Simulation summary

| Compound | Space group | Case | Theory | Remark | Result | observed |
|---|---|---|---|---|---|---|
| orthorhombic Mn2 N1 | Pnnm | - | DFT (r2SCAN) | - | lowest optical phonon at the zone centre (negative if imaginary) 190.5 cm⁻¹ | - |
| rhombohedral K1 Pt2 Se3 | R3̄m | - | PET-OMat-S (machine-learned potential) | - | volume 26.9 Å³/atom | - |
| triclinic As2 O1 S1 Se1 | P1 | -1.6% biaxial strain in the (010) plane | r2SCAN+D3(BJ) | - | lattice constant a 4.293 Å; lattice constant b 5.569 Å; lattice constant c 8.895 Å; density 4.380 g/cm³; mean distance to the nearest neighbour 2.114 Å; shortest distance from As to its first shell of neighbours 1.790 Å | - |
| trigonal F6 Fe1 In1 Pb1 | P3m1 | - | DFT (r2SCAN) | - | hole mass (harmonic mean over directions) 1.986 m_e; largest spin moment on one atom 4.109 μB | - |
| tetragonal Ag1 Cu1 Ga1 In1 Te4 | I4̄ | - | hybrid DFT (HSE06) | - | formation energy -0.42 eV/atom | - |
| trigonal Ba1 Bi1 O6 V1 | P312 | - | DFT (r2SCAN) | - | lowest optical phonon at the zone centre (negative if imaginary) -69.07 cm⁻¹; mean electronic relative permittivity 5.222; long-wavelength refractive index (mean over directions) 2.285 | - |
| tetragonal K2 O4 Rb1 Re1 | I4̄ | +0.8% biaxial strain in the (001) plane | SevenNet-0 (machine-learned potential) | - | lowest optical phonon at the zone centre (negative if imaginary) 67.43 cm⁻¹ | - |
| monoclinic Ag1 O2 S2 V1 Zn1 | C2 | - | DFT (r2SCAN) | - | formation energy -1.26 eV/atom | - |
| cubic V₃Si | - | -0.8% uniaxial strain along [111] | PBEsol+DMFT | - | largest lasting moment of a d shell in the paramagnet 0.282 μB; largest instantaneous moment of a d shell 1.872 μB; mass enhancement of the quasiparticles 1.296 | - |
| cubic As1 Cu3 S4 | P4̄3m | - | hybrid DFT (HSE06) | - | formation energy -0.28 eV/atom | As1 Cu3 S4 (Pmn21): formation enthalpy = -172.2 kJ/mol (powder, 298 K, EMF) |
| trigonal I6 V1 Zr1 | P3̄1m | - | PET-OMat-S+D3(BJ) (machine-learned potential) | not the ground state; without LO-TO splitting | highest zone-center phonon 221 cm-1 | - |
| monoclinic La1 Na1 S4 Sr2 | P2/m | - | DFT (LDA) | - | hole mass (harmonic mean over directions) 0.861 m_e | - |
| tetragonal Ba1 Na1 O6 Ta2 | P4/mmm | - | hybrid DFT (HSE06) | - | volume 13.0 Å³/atom | - |
| tetragonal ordered ZnS₀.₅Te₀.₅ | P4̄m2 | +0.8% uniaxial strain along [001] | hybrid DFT (HSE06) | - | calculated smallest direct gap 1.915 eV | - |
| Ca2AlGaTa2O10 | C2 | - | MACE-MPA-0 (machine-learned potential) | doubtful: the cell is unstable against strain in DFT | shear modulus (Hill average) 44.62 GPa; Young's modulus (Hill average) 116.5 GPa; Poisson's ratio (Hill average) 0.305; longitudinal speed of sound in a polycrystal 5.403 km/s; transverse speed of sound in a polycrystal 2.860 km/s; elastic Debye temperature 401.8 K | - |
| Ga2AlP2As | P-3m1 | at 1.5 GPa | DFT (PBEsol) | - | lattice constant a 3.582 Å; lattice constant c 9.069 Å; density 4.998 g/cm³; mean distance to the nearest neighbour 2.535 Å; shortest distance from Ga to its first shell of neighbours 2.507 Å; longest distance from Ga to its first shell of neighbours 2.660 Å | - |